Calculated properties

monoclinic In<sub>2</sub>Te<sub>5</sub> in C2/m, uniaxially strained by +0.75% along [010]
functional: r2SCAN+D4
calculated smallest valence-to-conduction band gap at the same k-point: 1.276 eV

rhombohedral Ba<sub>2</sub>NI in R-3m
functional: SG4
electron band mass: 0.52 mₑ

hexagonal SrPdSb in P6<sub>3</sub>/mmc
functional: r²SCAN
density of states N(E) averaged over approximately E<sub>F</sub> ± 0.2 eV: 0.739 states/eV per atom

Ba2SrZr3O9 in P3m1
functional: PBEsol
formation enthalpy: -3.36 eV per atom

Zr4GeSi in I422, -4.5% biaxial strain in the (100) plane, other dimensions held
functional: HSE06
density of states N(E) averaged over approximately E<sub>F</sub> ± 0.2 eV: 0.333 states/eV per atom
E(ε) − E(0): 88.62 meV atom⁻¹
⟨σ<sub>∥</sub>⟩ (tension positive): -17.87 GPa

tetragonal PtPdGe<sub>4</sub> in P4/mmm, keeping the PtPdSn<sub>4</sub> lattice
functional: PBEsol
lowest Γ-point phonon frequency excluding acoustic modes (imaginary reported as negative): 38.43 cm^-1

tetragonal SnZrSe<sub>4</sub> in I-4
functional: rev-vdW-DF2
electron band mass: 0.70 mₑ

trigonal ZnCdSe<sub>2</sub> in P3m1, (4,4) superlattice
functional: PBEsol
average lattice thermal conductivity at room temperature: 3.779 W/m·K
lattice thermal conductivity κ<sub>⊥</sub> (normal to c) at room temperature: 4.167 W/m·K
lattice thermal conductivity parallel to c (300 K): 3.002 W/m·K
isotropic average of the lattice thermal conductivity tensor at room temperature in the absence of isotopic disorder: 3.877 W/m·K

rhombohedral V<sub>2</sub>AlC in R3m
functional: PBEsol
formation enthalpy: -0.57 eV per atom
lab value: V2AlC (P63/mmc): formation enthalpy -188.3 kJ/mol, or -0.4879 eV/atom (298 K, from measured equilibrium temperature)

monoclinic Zn3SSeTe in Cm, sheared by +3.38% between the [001] and [010] axes
functional: r²SCAN
E(ε) − E(0): 3.397 meV atom⁻¹
shear stress: 1.376 GPa

monoclinic Sn<sub>6</sub>SiGe<sub>5</sub> in Cm
functional: r²SCAN
average bond length from Ge to its 4 closest atoms: 2.592 Å
average bond length from Si to its 4 closest atoms: 2.515 Å

hexagonal Hf<sub>3</sub>AuAl<sub>3</sub>Si<sub>2</sub> in P-62m
functional: MACE-MPA-0 (machine-learned potential)
c<sub>44</sub>: 96.84 GPa
Poisson's ratio (Voigt–Reuss–Hill average): 0.337
polycrystalline longitudinal elastic wave velocity v<sub>l</sub>: 4.995 km s⁻¹
isotropic aggregate V<sub>S</sub>: 2.474 km s⁻¹
Debye temperature Θ<sub>D</sub> from the average sound velocity: 321.2 K

TiAs in P4/nmm
functional: HSE06
lowest Γ-point phonon frequency excluding acoustic modes (imaginary reported as negative): 79.72 cm^-1

1T-VS2 in P-3m1, -1.2% uniaxial strain along [11-20]
functional: rVV10
calculated band gap: 0.00 eV

orthorhombic KS in Immm
functional: B1WC
calculated smallest valence-to-conduction band gap at the same k-point: 3.016 eV

orthorhombic AgZn<sub>2</sub>AlSe<sub>2</sub>S<sub>2</sub> in Fmm2
functional: r²SCAN
average bond length from S to its 4 closest atoms: 2.383 Å